r²SCAN+SOC run on CdMgPtSb in No. 216 finished: calculated energy gap = 0.00 eV
PET-OMAD-S (machine-learned potential) run on barium oxide (BaO) in No. 194, wurtzite input cell finished: atomic volume = 24.4 Å³/atom
DFT-PBEsol run on calcium telluride (CaTe) in No. 194 finished: atomic volume = 38.6 Å³/atom; vs measured: CaTe (Fm-3m): volume 31.93 Å³/atom (diffraction)
r²SCAN+rVV10 run on GaSb3SeTe5 in Pm finished: calculated energy gap = 0.00 eV
DFT-PBEsol run on GaO6RuSr2 in No. 225 (remark: not the ground state) finished: enthalpy of formation = -2.10 eV/atom
DFT-r2SCAN run on Cl6SnZr in No. 148 finished: electron effective mass m* = 0.70 m_0
DFT-PBEsol run on OPRuY in No. 129 finished: bulk modulus = 123 GPa
DFT-PBEsol run on zirconium silicate (ZrSiO4) in No. 186 (remark: without LO-TO splitting) finished: top zone-centre optical mode = 1107 1/cm; vs measured: ZrSiO4 (zircon, tetragonal, I41/amd): highest zone-centre phonon 1008 cm⁻¹ (Raman spectroscopy)
mBEEF run on Ta2CoAl3 in R-3m finished: atomic volume = 14.2 Å³/atom
PBEsol+D3(BJ) run on MgZn3O4 in P-43m finished: calculated smallest direct gap = 1.260 eV; vs measured: Mg0.25Zn0.75O (alloy, wurtzite, P63mc): band gap 3.8 eV (film, 300 K, optical absorption)
rSCAN run on As2CuGa3Te2 in No. 115 (remark: doubtful: it includes the strain energy of another functional's geometry) finished: enthalpy of formation = -0.39 eV/atom
PET-MAD-S 1.6 (machine-learned potential) run on AgCl6KP in No. 5 finished: bulk modulus = 10 GPa
DFT (LDA) run on Bi3SSbSeTe4 in No. 8 (remark: doubtful: it includes the strain energy of another functional's geometry) finished: energy of mixing ΔE_mix (reference states: Sb4SSeTe4 and Bi4SSeTe4, both in space group Cm) = 7.052 meV/atom
DFT-HSE06 run on MgBi2O6 in P42/mnm, +1% uniaxial strain along [001] finished: calculated smallest direct gap = 0.973 eV; vs measured: unstrained MgBi2O6 (trirutile, P42/mnm): band gap 1.66 eV (powder, UV-Vis diffuse reflectance)
DFT-r2SCAN run on germanium diphosphide (GeP2) in No. 205 finished: softest optical mode frequency at q = 0 (negative if unstable) = 95.30 1/cm
DFT-PBEsol run on CdMg2Zr2 in No. 139 finished: softest optical mode frequency at q = 0 (negative if unstable) = 96.51 1/cm
DFT-r2SCAN run on C2Nb2Ti in No. 71 finished: electronic density of states near the Fermi level (within about 0.2 eV) = 0.446 states/eV per atom
DFT-r2SCAN run on BeHMgSb in No. 156 finished: density ρ = 4.180 g/cc, average nearest-neighbor distance = 1.888 Å, lattice parameter a = 3.939 Å, lattice parameter c = 4.614 Å, average nearest-neighbor distance at the 3-coordinate Sb site = 2.430 Å
DFT-HSE06 run on CaAl2Se3S in Ccc2 finished: calculated energy gap = 4.10 eV
DFT-PBEsol run on magnesium boron nitride (Mg3BN3) in No. 123, biaxial ε_∥ = +2%, (001) plane finished: atomic volume = 11.0 Å³/atom; vs measured: unstrained Mg3BN3 (P63/mmc): volume 12.46 Å³/atom (diffraction)
DFT-r2SCAN run on AlSiTi in No. 189, lattice parameters set to ScAlSi values finished: phonon contribution to the basal-plane electrical resistivity at 300 K = 148.0 μΩ·cm, phonon-induced electrical resistivity in the c direction at 300 K = 147.3 μΩ·cm, electron-phonon interaction constant lambda = 1.558, mean free path l_e of conduction electrons at 300 K = 2.136 nm
sX-LDA run on Ca2F2OSe2Zn2 in No. 139 finished: calculated energy gap = 3.49 eV
DFT-HSE06 run on MoN2Ti3 in No. 44 (remark: doubtful: the average over energy may be far from the value at the Fermi level itself, and can even change the other way) finished: electronic density of states near the Fermi level (within about 0.2 eV) = 0.472 states/eV per atom
MACE-MPA-0+D3(BJ) (machine-learned potential) run on Al2GaLuS6 in No. 160 (remark: without LO-TO splitting) finished: top zone-centre optical mode = 521 1/cm